{"compound": "ThNI", "space_group": "Pmmn", "method": "G₀W₀@r2SCAN", "calculated minimum direct gap minus fundamental gap from G0W0, excluding exciton binding [eV]": 0.30}
{"compound": "Cu2CdO4", "space_group": "Fd-3m", "method": "HSE06", "calculated bandgap energy [eV]": 1.35}
{"compound": "VFe", "space_group": "Fd-3m", "method": "r2SCAN", "ΔHf [eV/atom]": -0.07}
{"compound": "mackinawite (FeS)", "space_group": "P4/nmm", "method": "r2SCAN+rVV10", "total magnetic moment per atom [μB/atom]": 0.00}
{"compound": "Fe12ThO20", "space_group": "F23", "method": "r2SCAN", "cell volume per atom [Å³/atom]": 14.5}
{"compound": "La2MnAlSi2", "space_group": "P-3m1", "system": "(0001) surface", "method": "r2SCAN", "surface energy per unit area [J/m²]": 1.17}
{"compound": "PdSi6", "space_group": "P-3m1", "method": "r2SCAN", "cell volume per atom [Å³/atom]": 19.1}
{"compound": "Co2RhSi", "space_group": "Pnma", "method": "r2SCAN", "mass density [g/cc]": 8.81, "ΔE vs. competing phases [meV per atom]": 89, "cohesion energy [eV/atom]": 5.24, "N(EF) [per eV per atom]": 0.58}
{"compound": "ZnMnO2", "space_group": "Pna21", "method": "r2SCAN+U", "largest site-resolved magnetic moment [Bohr magnetons]": 4.03, "magnetization [T]": 0.00, "ferromagnetic stabilization energy relative to the lowest competing magnetic order [meV per magnetic atom]": -78}
{"compound": "SbB2O3F3", "space_group": "P-1", "method": "r2SCAN+rVV10", "mass density [g/cc]": 3.82, "cohesion energy [eV/atom]": 5.48}
{"compound": "AlSbO3", "space_group": "Pcca", "method": "r2SCAN+rVV10", "total magnetic moment per atom [μB/atom]": 0.00}
{"compound": "Y2Cu2O5", "space_group": "Pbam", "method": "r2SCAN+U", "largest site-resolved magnetic moment [Bohr magnetons]": 0.61, "magnetization [T]": 0.00, "ferromagnetic stabilization energy relative to the lowest competing magnetic order [meV per magnetic atom]": -115}
{"compound": "MgSiO3", "space_group": "Cmme", "method": "r2SCAN", "cell volume per atom [Å³/atom]": 13.9, "measured": "MgSiO3 (Pbca): volume = 10.39 Å³/atom (diffraction)"}
{"compound": "Zn2AuInO4", "space_group": "P-6m2", "method": "r2SCAN", "calculated bandgap energy [eV]": 0.06}
{"compound": "HfMoO5", "space_group": "Pnma", "method": "r2SCAN", "calculated bandgap energy [eV]": 2.94}
{"compound": "Cs3Cu5Mg3F24", "space_group": "Cm", "method": "r2SCAN+U", "cell volume per atom [Å³/atom]": 14.9}